Simulation summary

NaKNb2O6 in R3, #146; MACE-MPA-0 (machine-learned potential); V/N: 13.4 Å³ per atom
CaSn2ZnO4 in I4mm, #107; PBE+D3; V/N: 18.3 Å³ per atom
Cd2V3NiO8 in P-1, #2; PBE+U; V/N: 12.2 Å³ per atom
LaHg2 in P6/mmm, #191; revPBE+D3(BJ); V/N: 25.3 Å³ per atom [experiment: volume 25.83 Å³/atom (diffraction)]
tungsten(IV) sulfide (WS2) in P6_3/mmc, #194, uniaxial [11-20] strain of -1.2%; MACE-MPA-0+D3(BJ) (machine-learned potential); V/N: 17.8 Å³ per atom [experiment: unstrained WS2 (P63/mmc): volume 17.68 Å³/atom (diffraction)]
Sn2SSe in Pmn21, at 1.5 GPa; rVV10; V/N: 26.2 Å³ per atom
KMgAs in P4/nmm, #129; PW91; V/N: 27.6 Å³ per atom
ReMoO6 in P2/m, #10; DFT-PBE; V/N: 15.0 Å³ per atom
SnCu in P4/mmm; DFT-r2SCAN (remark: doubtful: it relaxed to a cell whose proportions differ from the given one's by over 8%); V/N: 18.5 Å³ per atom [experiment: SnCu (P63/mmc): volume 19.33 Å³/atom (diffraction)]
Zr3C2 in P6_3/mmc, #194; DFT-PBE; V/N: 16.1 Å³ per atom
Cs2LiLuCl6 in R-3m, +1.2% uniaxial strain along [11-20]; CHGNet 0.3.0+D3(BJ) (machine-learned potential); V/N: 28.4 Å³ per atom
In2Al3As5 in C2, -0.5% biaxial strain in the (001) plane; PET-MAD-S 1.6 (machine-learned potential); V/N: 24.8 Å³ per atom
gallium mononitride (GaN) in R-3m, #166; PET-OMAD-S (machine-learned potential); V/N: 11.9 Å³ per atom [experiment: GaN (P63mc): volume 11.52 Å³/atom (diffraction)]
Li2Mg2CO in R3m, #160, under 6 GPa; DFT-PBEsol; V/N: 10.6 Å³ per atom
MoSn2 in P6_222, #180; PET-OMat-S (machine-learned potential); V/N: 20.0 Å³ per atom
calcite-type cadmium(II) carbonate; PBE+D3; V/N: 11.8 Å³ per atom [experiment: volume 11.39 Å³/atom (diffraction)]
MgCdTe2 in P-4m2, #115; r²SCAN+rVV10; V/N: 34.0 Å³ per atom
Sc3Fe2O7 in Cm, #8; PBE+U; V/N: 11.9 Å³ per atom
HfSnGe2O8 in I-4, #82, uniaxial [001] strain of +0.8%; DFT-PBEsol; V/N: 10.4 Å³ per atom
WMo3S6Se2 in Cm, at 3 GPa; GFN1-xTB (tight binding) (remark: doubtful: it relaxed to a cell whose proportions differ from the given one's by over 8%); V/N: 17.1 Å³ per atom
AlB6N7 in Fmm2, #42, under 2 GPa; GFN1-xTB (tight binding); V/N: 9.2 Å³ per atom
BaTl2 in P63/mmc, +0.5% biaxial strain in the (0001) plane; DFT-PBEsol; V/N: 33.2 Å³ per atom
TiMoC2 in R-3m, -1.2% uniaxial strain along [0001]; PET-MAD-S 1.6 (machine-learned potential); V/N: 10.1 Å³ per atom
SiGe in P6_3/mmc, #194, under 4 GPa; DFT (LDA); V/N: 16.5 Å³ per atom
AgBSn in P6_3/mmc, #194; DFT (LDA); V/N: 17.1 Å³ per atom
Ta2TiCrO8 in Imm2, #44; DFT-PBE; V/N: 11.3 Å³ per atom
MgCdS2 in R3m, -3% biaxial strain in the (10-10) plane; MACE-MPA-0 (machine-learned potential); V/N: 24.0 Å³ per atom
TaNbC in P3m1; DFT-PBE; V/N: 14.1 Å³ per atom
Sr2TiZrO6 in P4/mmm; MACE-MPA-0 (machine-learned potential); V/N: 13.6 Å³ per atom
Ge2STe in P4/mmm, #123; DFT-PBEsol; V/N: 22.7 Å³ per atom
Mo8Se3Te in P3m1, #156; PBE+D3(BJ); V/N: 16.8 Å³ per atom
Co3Ni4Cu3 in P3m1, #156, +1% biaxial strain parallel to (0001); EAM (force field); V/N: 11.5 Å³ per atom